Within r2SCAN, the (110) surface of SrCaAg2 (space group P4/mmm) (8.0 Å film) is found to have a work function φ of 2.7 eV.
Within rVV10, a 2D sheet of tetragonal Cu2S4V (space group P-42m) (1 monolayer) is found to have a ΔE_f of -0.5 eV atom⁻¹.
A sheet of RhSeI (space group P21/m) (2 layers) was studied in LDA, where its conduction band minimum below the vacuum level equals 4.5 eV.
S_Te (next to 3 As) in trigonal As2Sn2Te5 (space group P-3m1) (sublattice concentration 1/20) was studied in HSE06, where its calculated widest gap in the density of states around E_F equals 0.442 eV and its calculated occupied-unoccupied gap equals 0.442 eV.
Heusler Co2FeSi was studied in PBEsol, where its D(E) averaged from about 0.4 eV below to about 0.4 eV above E_F equals 1.107 states/eV per atom, its spin polarization near E_F equals -66.33 % and its largest local magnetic moment (spin contribution) equals 2.691 μB. Measurements on it find an ordered moment of 2.6 μB (L2_1 full Heusler, for Fe, 300 K, XMCD at L2).
Within BEEF-vdW, a neutral Pt-on-Ag antisite in Zr4PtAg (space group P4/mmm) (24-atom cell, from the pure elements) (remark: doubtful: it includes the strain energy of another functional's geometry) is found to have a defect formation enthalpy ΔH_f of -1.8 eV.
Within HSE06, neutral V_Sb (site 4 of 6) in monoclinic ordered Ga0.625Al0.375As0.25Sb0.75 (space group Pm) (32-atom supercell, referenced to the pure elements) (remark: doubtful: it includes the strain energy of another functional's geometry) is found to have a defect formation enthalpy ΔH_f of 3.3 eV.
tetragonal AgCu6Ir (space group P4/mmm) was studied in HSE06, where its D(E) averaged from about 0.4 eV below to about 0.4 eV above E_F equals 0.314 states/eV per atom.